First-principles data

- InSbTe2Se, atomically thin sheet, lattice parameters set to BiSbTe2Se values: r2SCAN+D3(BJ)-ATM (remark: doubtful) electron affinity 5.17 eV
- HfZr3O8 (hafnium zirconium oxide) (Pmmm, No. 47): r²SCAN calculated smallest direct gap 3.859 eV
- Hf2Ti3Mo3N8 (hafnium titanium molybdenum nitride) (Pm, No. 6), [001] axis strained uniaxially by +0.5%: PET-MAD-S 1.6 (machine-learned potential) volume 10.4 Å³ per atom
- intermetallic Co3NiCu3Zn (P-6m2, No. 187), external pressure of 8 GPa: PW91 density of states within about 0.2 eV of the Fermi level 0.808 states/eV per atom, spin polarisation near the Fermi level -52.39 %, largest spin moment on one atom 1.482 μB
- RhIrO4 (rhodium iridium oxide) (Cmmm, No. 65), +2.25% [100]/[001] shear strain: PBE density of states within about 0.2 eV of the Fermi level 0.546 states/eV per atom, energy relative to the unstrained cell 2.022 meV/atom, shear stress 2.657 GPa
- HfSnSeS3, atomically thin sheet, uniaxial strain of +1.6% in the sheet plane, transverse to the shortest primitive vector, no Poisson relaxation: PET-OMat-S (machine-learned potential) energy relative to the unstrained cell 1.810 meV/atom, uniaxial stress, positive in tension 0.888 N/m
- WMoSTe3 (P3m1, No. 156), [1-100] axis strained uniaxially by +2%: rVV10 lattice constant a 3.541 Å, lattice constant c 13.76 Å, density 7.812 g/cm³, mean distance to the nearest neighbour 2.664 Å, shortest distance from Mo to its first shell of neighbours 2.744 Å, longest distance from Mo to its first shell of neighbours 2.763 Å
- Al2CS (R3m), -2.4% biaxial strain in the (0001) plane: MACE-MPA-0 (machine-learned potential) volume 15.0 Å³ per atom
- In2Ga5P2Sb5 (Cm, No. 8): PBEsol density 5.405 g/cm³, mean distance to the nearest neighbour 2.535 Å, lattice constant a 18.47 Å, lattice constant b 4.265 Å, lattice constant c 10.47 Å, β of the conventional cell 111.5 °
- In2O3 (indium oxide) (P-4m2, No. 115): AM05+U volume 14.2 Å³ per atom; vs lab value: In2O3 (R-3c): volume = 12.61 Å³/atom (diffraction)
- Ir3Cd3AlAs (iridium cadmium aluminum arsenide) (Pmm2, No. 25): r2SCAN+rVV10 density of states within about 0.2 eV of the Fermi level 0.485 states/eV per atom
- Ge2Al2Te5 (P-3m1, No. 164), biaxially strained by -2.4% in the (0001) plane: LDA energy relative to the unstrained cell 10.12 meV/atom, mean in-plane stress, positive in tension -2.684 GPa
- Li2TaNbO6 (lithium tantalum niobium oxide) (R-3, No. 148), biaxially strained by +0.8% in the (0001) plane: TPSS calculated smallest direct gap 3.084 eV
- intermetallic AuTl3 (Pm-3n, No. 223): PBE volume 28.1 Å³ per atom
- Sr2TiCrO6 (P4/mmm): r²SCAN (remark: doubtful: it includes the strain energy of another functional's geometry) formation energy -3.06 eV per atom
- wurtzite InAs, +2.25% [1-100]/[11-20] shear strain: PET-MAD-S 1.6 (machine-learned potential) lowest optical phonon at the zone centre (negative if imaginary) 47.16 cm⁻¹
- Li2NbBiO6 (lithium niobium bismuth oxide) (R3, No. 146): SevenNet-0 (machine-learned potential) (remark: without LO-TO splitting) highest zone-center phonon 681 cm⁻¹
- AgNO3 (R3m, No. 160): GW (G0W0 from PBE) calculated band gap 3.95 eV
- intermetallic Ag3AuCu2Sn2 (Amm2, No. 38), external pressure of 5 GPa: PBE density of states within about 0.2 eV of the Fermi level 0.268 states/eV per atom
- Sn2Sb2Se5 (Cm, No. 8): PBEsol shortest distance from Se to its first shell of neighbours 2.735 Å, longest distance from Se to its first shell of neighbours 3.109 Å
- Al2PAs (R3m, No. 160), external pressure of 0.5 GPa: PBE calculated band gap 1.40 eV
- 2H-SiC (P63mc), -1% uniaxial strain along [0001]: r²SCAN hole mass (harmonic mean over directions) 0.595 m_e, energy relative to the unstrained cell 1.894 meV/atom, uniaxial stress, positive in tension -5.800 GPa; vs lab value: unstrained SiC (α, hexagonal, P63mc): hole mass = 1 m_e
- WVS2Se2 (P3m1, No. 156), biaxially strained by +3% in the (0001) plane: PBE+D3(BJ) density of states within about 0.2 eV of the Fermi level 0.304 states/eV per atom, spin polarisation near the Fermi level -54.24 %, largest spin moment on one atom 0.762 μB, energy relative to the unstrained cell 22.66 meV/atom, mean in-plane stress, positive in tension 6.396 GPa
- Pt4GeSi (C2/m): PBE formation energy -0.52 eV per atom
- BaSrZrTiO6 (Pmmm, No. 47), [010] axis strained uniaxially by -2.4%: PBE electron effective mass 0.60 electron masses
- Pd2SeTe, sheet: r²SCAN density of states within about 0.2 eV of the Fermi level 0.960 states/eV per atom
- LiBr (lithium bromide) (I4/mmm, No. 139), lattice parameters set to LiCl values: rev-vdW-DF2 (remark: without LO-TO splitting) highest zone-center phonon 336 cm⁻¹; vs lab value: LiBr (Fm-3m): highest zone-centre phonon = 170 cm⁻¹ (film, far-infrared transmission)
- CuGaSiO4 (Cc, No. 9), biaxially strained by +0.5% in the (001) plane: r²SCAN lattice constant a 6.050 Å, lattice constant b 10.45 Å, lattice constant c 5.668 Å, density 4.717 g/cm³, mean distance to the nearest neighbour 1.693 Å, shortest distance from Si to its first shell of neighbours 1.595 Å
- Zn2SnBr6 (zinc tin bromide), atomically thin sheet: PBE electron affinity 3.58 eV
- perovskite MgGeO3 (Pnma), -1.5% uniaxial strain along [001]: PBEsol longest distance from Ge to its first shell of neighbours 1.938 Å, mean transverse strain 0.369 %
- LiBiGe2O6 (P4/mmm, No. 123), external pressure of 9 GPa: PBE change in volume -4.562 %
- intermetallic CoNi4Cu5 (P-6m2, No. 187): PBEsol lattice constant a 2.466 Å, lattice constant c 20.55 Å, density 9.384 g/cm³, mean distance to the nearest neighbour 2.466 Å, shortest distance from Co to its first shell of neighbours 2.466 Å, longest distance from Co to its first shell of neighbours 2.517 Å